{"compound": "ordered Sn0.5Si0.5O2", "space_group": "P2_1, No. 4", "method": "PBE", "volume per atom [Å3/atom]": 16.7}
{"compound": "Sn2W2Se5Te3", "space_group": "P3m1", "method": "rev-vdW-DF2", "volume per atom [Å3/atom]": 25.0}
{"compound": "RuFe3Si4", "space_group": "R3", "method": "PET-OMat-S (machine-learned potential)", "volume per atom [Å3/atom]": 11.6}
{"compound": "rock-salt ScBi", "space_group": "Fm-3m", "method": "r2SCAN", "volume per atom [Å3/atom]": 27.2}
{"compound": "Ca3SnI8", "space_group": "P3m1, No. 156", "method": "LDA", "volume per atom [Å3/atom]": 37.7}
{"compound": "quartz (silicon(IV) oxide)", "space_group": "P3_221, No. 154", "system": "-2% biaxial strain in the (0001) plane", "method": "RPBE", "volume per atom [Å3/atom]": 13.5, "experiment": "unstrained SiO2 (P3221): volume 12.58 Å³/atom (298 K, diffraction)"}
{"compound": "CsCl-type caesium auride", "space_group": "Pm-3m, No. 221", "method": "LDA", "volume per atom [Å3/atom]": 32.8, "experiment": "volume 38.60 Å³/atom (293 K, diffraction)"}
{"compound": "Ga6N5P", "space_group": "Cm, No. 8", "method": "PET-OMat-S (machine-learned potential)", "volume per atom [Å3/atom]": 13.1}
{"compound": "InGa3N4", "space_group": "P3m1", "method": "SevenNet-l3i5 (machine-learned potential)", "volume per atom [Å3/atom]": 12.8}
{"compound": "AgLi3H8N4", "space_group": "I-4", "system": "+1.5% biaxial strain in the (001) plane", "method": "PBEsol", "volume per atom [Å3/atom]": 8.4}
{"compound": "ordered Sn0.5Ge0.5O2", "space_group": "I4_1md, No. 109", "method": "PBEsol", "volume per atom [Å3/atom]": 10.8}
{"compound": "AlBN2", "space_group": "P-6m2, No. 187", "method": "rev-vdW-DF2", "volume per atom [Å3/atom]": 12.4}
{"compound": "Na3OI", "space_group": "Pm-3m, No. 221", "system": "+1.2% biaxial strain in the (001) plane", "method": "LDA", "volume per atom [Å3/atom]": 19.7}
{"compound": "YSc4N5", "space_group": "I4/m, No. 87", "system": "+1% biaxial strain in the (110) plane", "method": "PBEsol", "volume per atom [Å3/atom]": 12.0}
{"compound": "GST-124", "space_group": "R-3m, No. 166", "system": "-0.5% biaxial strain in the (0001) plane", "method": "PBEsol", "volume per atom [Å3/atom]": 28.7}
{"compound": "HfZrSnS6", "space_group": "P3m1, No. 156", "system": "-1% biaxial strain in the (0001) plane", "method": "PET-OMAD-S+D3(BJ) (machine-learned potential)", "volume per atom [Å3/atom]": 20.3}
{"compound": "Ge2N2O", "space_group": "Cmc2_1, No. 36", "method": "r2SCAN", "volume per atom [Å3/atom]": 14.0, "experiment": "volume 13.68 Å³/atom (diffraction)"}
{"compound": "Fe2Rh3In", "space_group": "P-3m1, No. 164", "method": "PBEsol", "volume per atom [Å3/atom]": 14.1}
{"compound": "ordered Sn0.25Si0.75C", "space_group": "P-43m, No. 215", "system": "-0.5% uniaxial strain along [111]", "method": "PET-MAD-S 1.6 (machine-learned potential)", "volume per atom [Å3/atom]": 11.6}
{"compound": "ordered Hf0.5Zr0.5O2", "space_group": "P2_1/m, No. 11", "system": "-1.2% biaxial strain in the (010) plane", "method": "PBE", "volume per atom [Å3/atom]": 11.2}
{"compound": "carborundum", "space_group": "P-6m2, No. 187", "method": "r2SCAN+D3(BJ)", "volume per atom [Å3/atom]": 8.9, "experiment": "SiC (R3m): volume 10.35 Å³/atom (diffraction)"}
{"compound": "zirconium monoarsenide", "space_group": "Fm-3m, No. 225", "method": "PBE", "volume per atom [Å3/atom]": 20.5, "experiment": "ZrAs (P63/mmc): volume 20.16 Å³/atom (diffraction)"}
{"compound": "strontium titanium trioxide", "space_group": "Amm2, No. 38", "system": "+1.6% uniaxial strain along [100]", "method": "PBEsol", "volume per atom [Å3/atom]": 11.9, "experiment": "unstrained SrTiO3 (Pm-3m): volume 11.85 Å³/atom (diffraction)"}
{"compound": "TiWC", "space_group": "P3m1", "system": "at 5 GPa", "method": "PBE", "volume per atom [Å3/atom]": 12.4}
{"compound": "MoV4N5", "space_group": "R-3m, No. 166", "system": "at 8 GPa", "method": "r2SCAN", "volume per atom [Å3/atom]": 8.7}
{"compound": "EuZnAlP2", "space_group": "P2_1/m, No. 11", "method": "SevenNet-l3i5 (machine-learned potential)", "remark": "doubtful: it relaxed to a cell whose proportions differ from the given one's by over 8%", "volume per atom [Å3/atom]": 20.4}
{"compound": "cubic niobium(III) nitride", "method": "PBE", "volume per atom [Å3/atom]": 10.8, "experiment": "volume 10.57 Å³/atom (diffraction)"}
{"compound": "HfNbTi2Si4", "space_group": "Pmmm, No. 47", "method": "PBE", "volume per atom [Å3/atom]": 15.8}
{"compound": "Mo2C", "space_group": "Pbcn", "system": "+1% biaxial strain in the (001) plane", "method": "MACE-MPA-0 (machine-learned potential)", "volume per atom [Å3/atom]": 12.5}
{"compound": "chalcopyrite ZnSiP2", "space_group": "I-42d", "method": "WC", "volume per atom [Å3/atom]": 18.8}
{"compound": "ordered Sc0.5In0.5N", "space_group": "P4/mmm, No. 123", "system": "at 3 GPa", "method": "SevenNet-0 (machine-learned potential)", "volume per atom [Å3/atom]": 12.1}
{"compound": "TaWCo4", "space_group": "P-6m2, No. 187", "method": "PBEsol", "volume per atom [Å3/atom]": 11.9}